formula	symmetry	system	functional	remark	result	experimental value
L12 Pt3Ag	Pm-3m	Mo substituting for Pt, 1 in 24	r2SCAN+D3(BJ)+SOC	-	density of states N(E) averaged over approximately E_F ± 0.4 eV 0.798 states/eV per atom	-
Mg5Pd6Sn	P2/m	Zn substituting for Pd (next to 7 Mg, 6 Pd and 1 Sn), 1 in 12	r2SCAN+D3(BJ)+SOC	doubtful: it includes the strain energy of another functional's geometry	ΔE_sub 1.20 eV	-
(001)-oriented PdAg₂ surface	Pnma	4.5 Å film	HISS	doubtful	density of states N(E) averaged over approximately E_F ± 0.2 eV 0.268 states/eV per atom	-
Ti3Cu2Al4	C2/m	(010) surface, 8.5 Å film	r2SCAN+rVV10	-	density of states N(E) averaged over approximately E_F ± 0.2 eV 0.714 states/eV per atom	-
MoIr3	P63/mmc	-	LDA	-	volume per atom 14.0 Å3/atom	volume = 14.29 Å³/atom (diffraction)
PbGeSn4S4TeSe	Cm	-	OFR2	doubtful: it includes the strain energy of another functional's geometry	E_form -0.36 eV atom⁻¹	-
(101)-oriented Fe₂Co₄CGe₂ surface	I4/mmm	4.1 Å film	r2SCAN	doubtful	electron work function 4.68 eV	-
YAgSe2	P-421m	(100) surface, 6.6 Å film	MACE-MPA-0 (machine-learned potential)	-	surface energy per unit area 0.42 J/m²	-
TiNb₂Mo₅	I4/mmm	hafnium-on-titanium substitution, 1 in 4	BEEF-vdW	doubtful: it includes the strain energy of another functional's geometry	ΔE_sub 0.25 eV	-
CaAg₅In	I4̄m2	neutral calcium vacancy defect, 28-atom cell	GAM	-	density of states N(E) averaged over approximately E_F ± 0.4 eV 0.349 states/eV per atom	-
Al₅P₄Sb	I4̄	-	rev-vdW-DF2	-	harmonic average of the effective mass of holes over crystal directions 0.334 mₑ	-
LaNiCu₁₁	P1̄	neutral copper vacancy defect (next to 8 Cu and 2 Ni), 26-atom cell	PBEsol	-	density of states N(E) averaged over approximately E_F ± 0.4 eV 0.401 states/eV per atom	-
TaNbWMo	F-43m	(110) surface, 9.1 Å film	rMS-RPBEl	-	density of states N(E) averaged over approximately E_F ± 0.2 eV 0.877 states/eV per atom	-
AuGa₂Se₄	P4̄2m	neutral gallium antisite on the gold site, 28-atom cell	HSE06	-	density of states N(E) averaged over approximately E_F ± 0.4 eV 0.292 states/eV per atom	-
CuAlSe2	P42/m	neutral Se vacancy, 32-atom cell, from the pure elements	r2SCAN+D3(BJ)-ATM	-	E_form 2.60 eV	-
Sr₂CoTcO₆	I4/m	-	PBEsol	not the ground state	net spin moment 0.20 μB/atom	-
AZTS	I4̄2m	manganese-on-silver substitution, 1 in 8	HSE06	doubtful: it includes the strain energy of another functional's geometry	ΔE_sub -0.62 eV	-
Cu₄Si₂Te₅Se	P1	-	LDA	doubtful: it includes the strain energy of another functional's geometry	E_form 0.07 eV atom⁻¹	-
MgYNi2Si2	P-3m1	(11-20) surface, 8.1 Å film	HSE06	-	electron work function 4.24 eV	-
(112̄0)-oriented TlCdSbBr₆ surface	P312	10.7 Å film	HISS	-	ionisation energy 7.49 eV	-
FeNi₂InC	P4/mmm	-	r2SCAN	not the ground state	lattice constant a 3.854 Å; unit-cell edge length c 3.892 Å	-
V2CrB6	P6/mmm	-	PBEsol	-	calculated bandgap energy 0.00 eV	-
(110)-oriented Na₅Cl₄Br surface	C2/m	3.8 Å film	r2SCAN	-	electron affinity (EA) 1.95 eV	-
(100)-oriented LaCuIrGe₂ surface	I4̄m2	4.2 Å film	SevenNet-0 (machine-learned potential)	-	surface energy per unit area 0.82 J/m²	-